Simulation summary

trigonal ordered InP0.5As0.5 (P3m1)
functional: PBE+D3(BJ)
volume: 26.9 Å³ per atom

tetragonal AlAsGa2N4 (P-42m)
functional: PET-OMat-S (machine-learned potential)
volume: 12.5 Å³ per atom

trigonal Al2C4Hf3Nb3 (P-3m1), -0.75% [0001] uniaxial strain
functional: PET-MAD-S 1.6 (machine-learned potential)
volume: 14.2 Å³ per atom

tetragonal CFe6SeZn2 (P4/mmm)
functional: MACE-MPA-0 (machine-learned potential)
volume: 13.5 Å³ per atom

trigonal AsIn3NP (P3m1)
functional: LDA
volume: 22.3 Å³ per atom

tetragonal PdRuSn8 (I-4c2)
functional: PBEsol
volume: 22.9 Å³ per atom

fcc Ti
functional: LDA
volume: 16.0 Å³ per atom
measured: Ti (P63/mmc): volume = 17.66 Å³/atom (diffraction)

tetragonal Co8Ta3Ti (P-4m2)
functional: PET-OMat-S (machine-learned potential)
volume: 12.5 Å³ per atom

hexagonal MoN2Ti (P-6m2)
functional: PBEsol
volume: 9.5 Å³ per atom

cubic AgI (Fm-3m)
functional: PET-MAD-S 1.6 (machine-learned potential)
volume: 29.2 Å³ per atom
measured: AgI (P6mm): volume = 34.45 Å³/atom (diffraction)

rock-salt CsF
functional: PW91
volume: 27.8 Å³ per atom
measured: volume = 27.11 Å³/atom (diffraction)

monoclinic In6Se7 (P2_1/m), -2% [100] uniaxial strain
functional: r2SCAN
volume: 26.2 Å³ per atom
measured: unstrained In6Se7 (P21): volume = 25.55 Å³/atom (diffraction)

RuV4TaO12 (Cmmm)
functional: PET-OMat-S (machine-learned potential)
volume: 10.8 Å³ per atom

cubic AsZr (Fm-3m)
functional: r2SCAN
volume: 20.4 Å³ per atom
measured: AsZr (P63/mmc): volume = 20.16 Å³/atom (diffraction)

PdNi3 (Cmmm)
functional: PW91
volume: 12.0 Å³ per atom

orthorhombic CaO6SnSrTi (Pmmm)
functional: LDA+U
volume: 12.3 Å³ per atom

trigonal CoFe (P-3m1), under biaxial strain of -1% in the (10-10) plane
functional: PBEsol
remark: doubtful
volume: 10.1 Å³ per atom
measured: unstrained CoFe (Pm-3m): volume = 11.66 Å³/atom (diffraction)

hcp Ge (P6_3/mmc)
functional: PBE+rVV10L
volume: 19.2 Å³ per atom
measured: Ge (Fd-3m): volume = 22.64 Å³/atom (298 K, diffraction)

InAlSb2 (Cm)
functional: PET-OMAD-S+D3(BJ) (machine-learned potential)
volume: 30.6 Å³ per atom

tetragonal O2PbSeTi (P4mm)
functional: AM05
volume: 17.7 Å³ per atom

monoclinic AlGa5N6 (Cm), under biaxial strain of -1.5% in the (001) plane
functional: PBE
volume: 11.3 Å³ per atom

monoclinic Mo7Ta (C2/m), 8 GPa
functional: EAM (force field)
volume: 15.4 Å³ per atom

clausthalite (PbSe), +1.6% [110] uniaxial strain
functional: PBEsol
volume: 28.6 Å³ per atom
measured: unstrained PbSe (Fm-3m): volume = 28.67 Å³/atom (298 K, diffraction)

cubic Au3Fe (Pm-3m)
functional: r2SCAN
remark: not the ground state
volume: 16.6 Å³ per atom

orthorhombic Al2O3 (Pbcn)
functional: PET-MAD-S 1.6+D3(BJ) (machine-learned potential)
volume: 8.3 Å³ per atom
measured: Al2O3 (R-3c): volume = 8.50 Å³/atom (diffraction)

IrNi3Ge2Si2 (Pm), +1% biaxial strain in the (001) plane
functional: MACE-MPA-0 (machine-learned potential)
volume: 13.7 Å³ per atom

trigonal Mo3N4Ti (P-3m1), under biaxial strain of +1% in the (0001) plane
functional: LDA
volume: 9.6 Å³ per atom

CaSe3 (Pmm2)
functional: SevenNet-0 (machine-learned potential)
volume: 26.0 Å³ per atom

monoclinic ordered Sn0.25Si0.75O2 (C2)
functional: SevenNet-0+D3(BJ) (machine-learned potential)
volume: 14.6 Å³ per atom

rhombohedral BiO3Sc (R3m)
functional: PBE
volume: 15.1 Å³ per atom
measured: BiO3Sc (C2): volume = 13.73 Å³/atom (diffraction)

cubic CoFeO6Pb2 (Fm-3m)
functional: PBEsol
volume: 11.0 Å³ per atom

LiPF6 (R-3)
functional: optB88-vdW
volume: 10.0 Å³ per atom